Computed values

At the PET-OMat-S (machine-learned potential) level, IrPdNi2Si4 (Pm) shows a bulk elastic modulus of 168 GPa.

According to GLLB-SC, Y2O3 (#11) (-0.75% biaxial strain parallel to (010)) has a hole conductivity effective mass (directional harmonic mean) of 1.387 m0.

At the LDA level, Si2C3 (#119) ([001] axis strained uniaxially by -1.2%) shows a CBM effective mass of 0.37 m0.

At the GGA-PBE level, ordered Zr0.375Ti0.625Si (#25) (pressurized to 2 GPa) shows a mean density of states in a window of roughly ±0.4 eV centred on E_F of 0.581 states/eV per atom.

According to revPBE+D3, RbLuSe2 (#166) (+2.25% shear deformation between [11-20] and [1-100]) (remark: without LO-TO splitting) has a top zone-centre optical mode of 175 cm⁻¹.

When NbAs (I41md) is measured, the bulk modulus is 179.6 GPa (tetragonal, powder, 300 K, high-pressure XRD). According to optB88-vdW, NbAs (#109) has a bulk elastic modulus of 167 GPa.

According to PET-MAD-S 1.6 (machine-learned potential), Zr2Ge2PBr (#99) has a ΔH_f of -0.89 eV per atom.

At the GGA-PBE level, Ta2V3CN4 (#156) (+2.4% biaxial strain parallel to (10-10)) shows a computed bandgap of 0.00 eV.

According to PET-OMAD-S+D3(BJ) (machine-learned potential), SnGeS2Se2 (#6) ([001] axis strained uniaxially by +2.4%) (remark: without LO-TO splitting) has a top zone-centre optical mode of 320 cm⁻¹.

According to GGA-PBE, ordered Ta0.5Nb0.5P (#156) has a ⟨v_F⟩ of 2.016 10⁵ m/s.

At the rev-vdW-DF2 level, WMoSe4 (P-6m2) (on the lattice of WMoS4) shows a lowest q = 0 optical phonon frequency ν_opt (minus sign if imaginary) of 43.21 cm⁻¹.

According to GGA-PBEsol, an atomically thin sheet of SnS (same cell size and shape as SnSe) (remark: without LO-TO splitting) has a top zone-centre optical mode of 308 cm⁻¹.